DFT results

orthorhombic BTO, +2.4% biaxial strain in the (001) plane; DFT-PBEsol; atomic volume 13.3 A^3/atom; vs lab value: unstrained BaTiO3 (Amm2): volume = 12.85 Å³/atom (diffraction)
Bi2S2Se (space group P-3m1); PBE+D3(BJ); E_f -0.02 eV/atom
zircon-type cerium orthovanadate; DFT-r2SCAN (remark: doubtful); N(E) within ~0.4 eV of E_F 0.612 states/eV per atom; spin polarization P close to the Fermi level 92.22 %
diphosphorus triselenide, two-dimensional structure; HSEsol; theoretical E_g^dir 2.870 eV
cubic CsTlCl3 (space group Fm-3m), +1.5% uniaxial strain along [111]; SevenNet-0 (machine-learned potential); atomic volume 36.3 A^3/atom
HgSO4 (space group Pmn21); DFT-PBEsol; atomic volume 12.8 A^3/atom; vs lab value: volume = 12.59 Å³/atom (diffraction)
Gd2AuSb4 (space group P-4m2); SevenNet-0 (machine-learned potential); E_f -0.74 eV/atom
PbCdSSe (space group R3m); DFT-PBEsol; atomic volume 30.7 A^3/atom
IrCo3SiGe (space group Pm); SevenNet-0 (machine-learned potential); lowest zone-center optical phonon frequency (negative if imaginary) 59.13 cm-1
nickel(II) carbonate (space group R-3c), +2% uniaxial strain along [11-20]; revTPSS; total magnetic moment per atom 0.00 μ_B/atom
anti-CdCl2-type caesium oxide (space group R-3m), at 0.5 GPa; DFT-r2SCAN; dilatation ΔV/V -4.803 %
ordered HgS0.75Te0.25 (space group I-42m), Fmm2 order; Stillinger-Weber (force field); transverse acoustic velocity v_T in polycrystalline form 1.626 km s⁻¹; elastic Debye temperature θ_D 181.3 K
Pt2EuS2Se (space group P41212); PBE+U; largest on-site spin moment 6.750 μB
ordered Si0.5Ge0.5 (space group Pmma), +2.4% biaxial strain in the (100) plane; DFT-PBEsol; unit-cell edge length a 3.886 Å; lattice constant b 4.030 Å; c 5.685 Å; theoretical density 3.758 g cm⁻³; nearest-neighbor distance averaged over all atoms 2.417 Å; d_min(Ge–first shell) 2.452 Å
Zr3Si4C3Ge4 (space group R3m); DFT (LDA) (remark: doubtful: it includes the strain energy of another functional's geometry); E_f 0.18 eV/atom
LaMnSO6 (space group C2/c); PBE+U; atomic volume 12.2 A^3/atom
LuScMgO4 (space group I4mm); DFT-PBEsol; theoretical density 6.644 g cm⁻³; nearest-neighbor distance averaged over all atoms 1.922 Å; unit-cell edge length a 3.718 Å; c 11.14 Å; average distance from the Sc site to its first coordination shell 1.912 Å
Hf2GeSiO8 (space group I-4m2), +3% shear strain between [110] and [001]; DFT-PBEsol; harmonic mean of the directional hole effective masses 2.870 m_e; energy difference ΔE with respect to the unstrained lattice 3.021 meV/atom; τ 2.869 GPa
Sc2BiAlO6 (space group R3); DFT-PBE; theoretical density 5.724 g cm⁻³; nearest-neighbor distance averaged over all atoms 2.021 Å; unit-cell edge length a 5.394 Å; c 14.57 Å; mean distance d_avg of the 6 nearest atoms from the Bi site 2.439 Å
cesium germanium triiodide (space group P4/mbm); DFT-PBE; theoretical density 4.502 g cm⁻³; nearest-neighbor distance averaged over all atoms 3.221 Å; unit-cell edge length a 8.452 Å; c 6.054 Å; mean distance d_avg of the 6 nearest atoms from the Ge site 3.008 Å
Ni2CoSi6 (space group Cmmm); PET-OMat-S (machine-learned potential); energy difference ΔE with respect to the I4/mmm ordered configuration -1.522 meV/atom
Pb4SSeTe2 (space group C2/m), +1.5% uniaxial strain along [100]; DFT (LDA); theoretical E_gap 0.20 eV
ZnCd2Se3 (space group P3m1); GW (G₀W₀@PBE); theoretical E_g^dir 1.369 eV; vs lab value: ZnCd2Se3 (alloy, P63mc): band gap = 1.99 eV (295 K, photoluminescence)
TaNb2C3 (space group Immm), -3.6% biaxial strain in the (100) plane; DFT-PBE; atomic volume 10.7 A^3/atom